As measured, GaN (P63mc) has a volume of 11.52 Å³/atom (diffraction). At the DFT-PBEsol level, tetragonal GaN in P42/mnm, no. 136 shows a volume of 11.9 Å³/atom.
In experiments on Ir (Fm-3m), the product of resistivity and mean free path is 3.8 10⁻¹⁶ Ω m² (film, 295 K, by Fuchs' model, Fuchs-Sondheimer fit of resistivity against thickness). At the DFT-r2SCAN level, Ir shows an electronic density of states near the Fermi level (within about 0.2 eV) of 0.890 states/eV per atom, a ⟨v_F⟩ of 8.088 10⁵ m/s, an unscreened plasma energy averaged over polarisation directions of 10.78 eV and an orientationally averaged ρλ figure of merit of 3.732 10⁻¹⁶ Ω m².
According to DFT-PBEsol, SrMg2AuGa in I4mm has a ρ(300 K) of 15.7 μΩ·cm.
At the vdW-DF-C09 level, tetragonal LiLa2AuO2Se2 in P-4m2, no. 115 (+1.6% equibiaxial strain in (001)) shows an energy difference ΔE with respect to the unstrained lattice of 4.013 meV/atom and an average of the two in-plane principal stresses (tension taken as positive) of 2.027 GPa.
At the DFT-PBEsol level, trigonal Ta2V4C3N3 in P3m1, no. 156 (keeping the Ta2Nb4C3N3 lattice) shows a computed energy band gap of 0.00 eV.
According to mBEEF, Cd2Fe3Si in R-3m (+0.8% biaxial strain in the (0001) plane) has an electronic density of states near the Fermi level (within about 0.2 eV) of 0.470 states/eV per atom, a spin polarisation in the vicinity of the Fermi level of -29.06 %, a highest spin moment of any atom of 2.582 μ_B, an energy difference ΔE with respect to the unstrained lattice of 0.877 meV/atom and an average of the two in-plane principal stresses (tension taken as positive) of 1.562 GPa.
At the MS-PBEl level, tetragonal SrNiSi in P4/nmm, no. 129 shows a volume of 23.8 Å³/atom.
According to rSCAN, orthorhombic Ni2InSn in Cmcm, no. 63 has an electronic density of states near the Fermi level (within about 0.2 eV) of 0.276 states/eV per atom.
According to DFT-PBEsol, rhombohedral Al4C3 (-2% equibiaxial strain in (10-10)) has an energy difference ΔE with respect to the unstrained lattice of 10.89 meV/atom and an average of the two in-plane principal stresses (tension taken as positive) of -7.635 GPa.
At the SCAN0 level, monoclinic SeF4 in P21, no. 4 shows a computed direct band gap of 6.763 eV.
At the DFT-HSE06 level, tetragonal Na2LiNbS4 in P-42m, no. 111 shows a computed direct band gap of 3.966 eV.
Experiment gives NaF (Fm-3m) a Poisson's ratio of 0.24, a longitudinal speed of sound of 5.67 km/s (298 K), a transverse speed of sound of 3.33 km/s (isotropic speed) and a Debye temperature of 491 K. At the DFT-PBEsol level, rock salt NaF in Fm-3m, no. 225 shows a ν (Hill average) of 0.234, an isotropic aggregate V_P of 5.712 km/s, a v_t (polycrystal) of 3.364 km/s and a Debye temperature Θ_D from the average sound velocity of 477.9 K.
At the DFT-r2SCAN level, tetragonal Cu4As in I4/m, no. 87 (uniaxially strained by -1.2% along [110]) shows a volume of 12.5 Å³/atom.
According to SevenNet-l3i5 (machine-learned potential), hexagonal Au2Pd3In in P-6m2, no. 187 has a lowest zone-center optical phonon frequency (negative if imaginary) of 25.54 cm^-1.
At the PET-OMAD-S (machine-learned potential) level, Cs4SnPbSb4 in I222 shows a volume of 46.3 Å³/atom.
At the r2SCAN+D3(BJ) level, trigonal HfSn3SSe7 in P3m1, no. 156 (-1.2% equibiaxial strain in (0001)) shows an energy difference ΔE with respect to the unstrained lattice of 3.294 meV/atom and an average of the two in-plane principal stresses (tension taken as positive) of -1.760 GPa.